First-principles data

Formula  Space group  System  Theory  Remark  Result  lab value
trigonal Cs2CoNiCl6  P-3m1  neutral Cs_i, 30 atoms per supercell, pure elements as reference  GGA-PBE  -  ΔEf -0.31 eV  -
orthorhombic ordered NiGe0.5Si0.5 (100)  Pmn21  6.7 Å thin film  GGA-PBEsol  -  vacuum work function 4.74 eV  -
orthorhombic SnSi2 (010)  Imm2  hydrogen-terminated film, 18.6 Å thick  WC  -  ionization energy 4.37 eV  -
orthorhombic GeSe2  Ibam  -  optB88-vdW  -  theoretical electronic band gap 0.54 eV  GeSe2 (amorphous): optical gap = 2.25 eV
trigonal ordered GaTe0.5Se0.5  P3m1  ultrathin sheet, 2 ML  PBE+D3  -  theoretical minimum direct band gap 1.062 eV  GaTe0.5Se0.5 (alloy, monoclinic, C2/m): band gap = 1.8 eV (nanostructure, photoluminescence)
monoclinic ordered HfMo0.5W0.5O5  Cm  -  SevenNet-l3i5 (machine-learned potential)  -  volume 14.3 Å³ per atom  -
trigonal MgZn2O3  P3m1  neutral V_O (site 3 of 6), 36-atom supercell  HSEsol  -  theoretical largest eigenvalue gap in the neighborhood of the Fermi level 2.044 eV; theoretical energy gap between occupied and unoccupied states 2.044 eV  MgZn2O3 (alloy, P63mc): band gap = 3.99 eV (film, optical transmission)
trigonal CrMoCN (11-20)  P3m1  7.0 Å thin film  GGA-PBE  doubtful  electronic DOS in a window of about ±0.2 eV centered on the Fermi energy 0.556 states/eV per atom  -
Si3H  -  ultrathin sheet, outermost H replaced by Br  r2SCAN meta-GGA  -  conduction band minimum below the vacuum level 4.48 eV  -
Hg2Zn3S2Te3  Cm  neutral S vacancy (next to 4 Hg), 30-atom cell  r2SCAN meta-GGA  doubtful  net spin magnetisation per cell 0.222 Bohr magnetons; highest spin moment of any atom 0.021 Bohr magnetons  -
Cd2SSe  P3m1  (11-20) surface, 8.4 Å film  HSE06@PBE  -  theoretical electronic band gap 2.57 eV  -
hexagonal AlGa2B3N3P3  P-62m  -  PBEsol+D3(BJ)  -  volume 14.0 Å³ per atom  -
cooperite (PtS)  -  P_S, -0.75% (001) epitaxial strain, dopant fraction 1/16  r²SCAN+SOC  doubtful: it includes the strain energy of another functional's geometry  substitution energy 0.56 eV  -
rhombohedral ordered In0.5Al0.5Sb (11-20)  R3m  6.7 Å thin film  GGA-PBEsol  -  ionization energy 4.68 eV  -
tetragonal NiAg2Al3 (110)  P4/mmm  4.2 Å thin film  GGA-PBE  doubtful  electronic DOS in a window of about ±0.2 eV centered on the Fermi energy 0.314 states/eV per atom  -
orthorhombic TiWAs2  Imm2  neutral V_As (next to 2 Ti and 4 W), 36-atom simulation cell, +1% equibiaxial strain parallel to (010), a {100} plane of the underlying tetragonal lattice  GGA-PBEsol  doubtful  net spin magnetisation per cell 0.199 Bohr magnetons; highest spin moment of any atom 0.019 Bohr magnetons  -
rhombohedral BiFeO3  -  neutral V_Bi, 40 atoms per supercell, pure elements as reference  RPBE  doubtful: it includes the strain energy of another functional's geometry  ΔEf 2.78 eV  -
orthorhombic TiSiO4 (010)  Cmmm  15.6 Å thin film  SCAN  doubtful: it includes the strain energy of another functional's geometry  surface energy per unit area 1.32 J m⁻²  -
half-Heusler ZrCoSb  F-43m  neutral Sb-on-Co antisite, 24-atom cell, from the pure elements  GGA-PBEsol  -  ΔEf 7.34 eV  -
zincblende SnC  -  neutral V_Sn, 32-atom supercell  HSE06 hybrid DFT  -  theoretical largest eigenvalue gap in the neighborhood of the Fermi level 0.462 eV; theoretical energy gap between occupied and unoccupied states 0.413 eV; highest spin moment of any atom 0.421 Bohr magnetons  -
monoclinic ZnWO4 (001)  -  5.0 Å thin film  PW91  -  conduction band minimum below the vacuum level 3.87 eV  -
In3Se2S  Cm  sheet, 2 layers  HSE06@PBE  -  theoretical minimum direct band gap 1.872 eV  -
Al2PBr  -  ultrathin sheet  rev-vdW-DF2  -  ionization energy 5.09 eV  -
tetragonal HfSnSiGeO8  I-4m2  neutral V_O (3-fold site), 24-atom supercell  GGA-PBEsol  -  theoretical largest eigenvalue gap in the neighborhood of the Fermi level 1.115 eV; theoretical energy gap between occupied and unoccupied states 1.115 eV  -
orthorhombic HfNiSi2  Pmn21  -  r2SCAN meta-GGA  doubtful: it includes the strain energy of another functional's geometry  enthalpy of formation -0.56 eV per atom  -
Hf3SiO8  Cmmm  (100) surface, 9.9 Å film  GGA-PBE  -  ionization energy 6.37 eV  -
rhombohedral K5CuSb2  R-3m  +1.2% biaxial strain in the (0001) plane, indexed on the ordered cell  GGA-PBEsol  -  a-axis lattice constant 5.961 Å; c-axis lattice parameter 27.79 Å  -
tetragonal TiTaRu2 (110)  P4/mmm  4.4 Å thin film  PET-MAD-S 1.6 (machine-learned potential)  -  surface energy per unit area 2.40 J m⁻²  -
tetragonal LuBi2O4Cl  P4/mmm  neutral Bi_i, 32 atoms per supercell, pure elements as reference  MACE-MPA-0 (machine-learned potential)  -  ΔEf 4.15 eV  -
monoclinic VReSi4 (100)  C2/m  19.1 Å thin film  GGA-PBEsol  -  surface energy per unit area 2.69 J m⁻²  -
ordered Mo0.25W0.75PBr  -  ultrathin sheet  GGA-PBE  doubtful  ionization energy 3.28 eV  -
Hf2Zr2Te3Se3S2  -  sheet  GGA-PBE  -  conduction band minimum below the vacuum level 4.95 eV  -